{"compound": "SnSe, doped with 10^19.41 cm⁻³ Li, grown at 570 °C with anion share 1", "method": "Our DFT code (r2SCAN)", "decimal logarithm of the hole number density per cubic centimetre": 20.18, "log10 of the compensating charge concentration in cm⁻³": 14.53, "log₁₀(solubility/cm⁻³)": 20.21, "chemical potential excess over saturation [eV]": -0.172}
{"compound": "SiO₂ (framework type CHA) at T = 270 K and p = 2 bar", "method": "PBE-D3(BJ)", "E − E_quartz [kJ/mol per T]": 14.2}
{"compound": "ThNBr", "space_group": "P4/nmm, No. 129", "method": "r2SCAN+D4", "density [g/cm^3]": 8.41, "ΔE vs. competing phases [meV per atom]": -335}
{"compound": "Sc2Sb", "space_group": "P4/nmm", "method": "r2SCAN+rVV10", "volume per atom [Å³/atom]": 23.0, "lab value": "volume 23.09 Å³/atom (293 K, diffraction)"}
{"compound": "T2-MgAl₂C₂", "method": "r²SCAN", "computed energy gap [eV]": 2.12}
{"compound": "NaCl-type ThP", "method": "PBE", "magnetization M [μB/atom]": 0.00}
{"compound": "lithium lead zinc chloride (Li₂PbZn₃Cl₁₂)", "space_group": "P2₁/c, No. 14", "method": "rev-vdW-DF2", "magnetization M [μB/atom]": 0.00}
{"compound": "Ac2MgNi2", "space_group": "P4/mbm", "system": "(310) surface, no spin", "method": "r²SCAN", "surface energy σ [J/m²]": 0.87}
{"compound": "Be2Al2SnO7", "space_group": "R32", "method": "r2SCAN+rVV10", "mh* along the heaviest direction [m₀]": 9.89, "vertical energy spacing from the valence band edge to the next band below [eV]": 0.16, "smallest splitting between the lowest and next conduction bands near the conduction band minimum [eV]": 3.16, "minimum splitting between the top two valence bands near the VBM [eV]": 0.00}
{"compound": "La3Mg3Ni2Ag", "space_group": "P-62m", "system": "(21-31) surface, no spin", "method": "r²SCAN", "surface energy σ [J/m²]": 0.93}
{"compound": "diamond (C) containing 10^19 B atoms/cm³ after growth at 1700 °C", "method": "VASP (PBEsol with hybrid band edges)", "remark": "an upper limit", "log10 of the compensating charge concentration in cm⁻³": 12}
{"compound": "cadmium aluminum telluride (CdAl₂Te₄)", "space_group": "I-42m, No. 121", "system": "(1 0 3)-oriented surface", "method": "r²SCAN", "semilocal ionization energy [eV]": 5.80, "semilocal electron affinity χ = E_vac − EC [eV]": 3.97}